Simulation summary

Calculations on orthorhombic VAl2 in #65 with DFT-PBEsol yield a resistivity ρ at 300 K of 29.1 uOhm cm. Calculations on tetragonal BaPt2As2 in #139 with DFT-r2SCAN yield a resistivity ρ at 300 K of 22.6 uOhm cm. With DFT-PBEsol, we obtain for NbTaAl6 in P4/mmm (remark: doubtful) a resistivity ρ at 300 K of 25.6 uOhm cm. With DFT-PBEsol, we obtain for tetragonal Ti2TaRh in #123 a resistivity ρ at 300 K of 32.7 uOhm cm. Calculations on AgAl6 in C2/m (on the lattice of CuAl6) with DFT-PBEsol yield a resistivity ρ at 300 K of 5.3 uOhm cm. Calculations on tetragonal ordered WGe0.5Si1.5 in #99 with DFT-PBEsol yield a resistivity ρ at 300 K of 13.8 uOhm cm. With DFT-r2SCAN, we obtain for L12 Al3Y a resistivity ρ at 300 K of 8.1 uOhm cm. With DFT-PBEsol, we obtain for cubic ordered LiMg0.5Cd0.5 in #225 (using the Li2MgIn cell parameters) a resistivity ρ at 300 K of 8.5 uOhm cm. Calculations on Ag5Sn in C2 with DFT-PBEsol yield a resistivity ρ at 300 K of 9.1 uOhm cm. Calculations on tetragonal SrAuLiSi2 in #119 with DFT-PBEsol yield a resistivity ρ at 300 K of 16.2 uOhm cm. Calculations on hexagonal LaPtP in #194 (using the LaPtAs cell parameters) with DFT-PBEsol (remark: doubtful) yield a resistivity ρ at 300 K of 64.7 uOhm cm. With DFT-PBEsol, we obtain for tetragonal Y3Ir2Zn in #123 (using the Y3Ir2Au cell parameters) a resistivity ρ at 300 K of 19.7 uOhm cm. With DFT-r2SCAN, we obtain for trigonal AgSb2 in #164 a resistivity ρ at 300 K of 15.6 uOhm cm. With DFT-r2SCAN, we obtain for Mg2Si in P-62m a resistivity ρ at 300 K of 43.4 uOhm cm. With DFT-PBEsol, we obtain for tetragonal Mg4AlSn in #123 a resistivity ρ at 300 K of 15.0 uOhm cm. Calculations on tetragonal ZrAlN2 in #141 (using the NbAlN2 cell parameters) with DFT-r2SCAN yield a resistivity ρ at 300 K of 14.3 uOhm cm. With DFT-PBEsol, we obtain for rhombohedral HfZr2C2 in #166 (using the HfTi2C2 cell parameters) a resistivity ρ at 300 K of 15.5 uOhm cm. With DFT-PBEsol, we obtain for hexagonal Zr5CN4 in #187 a resistivity ρ at 300 K of 62.6 uOhm cm. As measured, V2AlC (P63/mmc) has a resistivity of 25 μΩ cm (300 K). With DFT-PBEsol, we obtain for V2AlC MAX phase in P63/mmc a resistivity ρ at 300 K of 16.3 uOhm cm. With DFT-PBEsol, we obtain for orthorhombic Mo2PtRh in #25 a resistivity ρ at 300 K of 10.5 uOhm cm. Calculations on HfSb2 in P4/nmm with DFT-r2SCAN yield a resistivity ρ at 300 K of 34.9 uOhm cm. With DFT-PBEsol, we obtain for orthorhombic Mo4SiCN2 in #25 a resistivity ρ at 300 K of 28.4 uOhm cm. With DFT-r2SCAN, we obtain for tetragonal RuB in #109 a resistivity ρ at 300 K of 28.9 uOhm cm. Calculations on monoclinic ordered Hf0.5Zr0.5TiSi in #8 with DFT-r2SCAN yield a resistivity ρ at 300 K of 27.5 uOhm cm.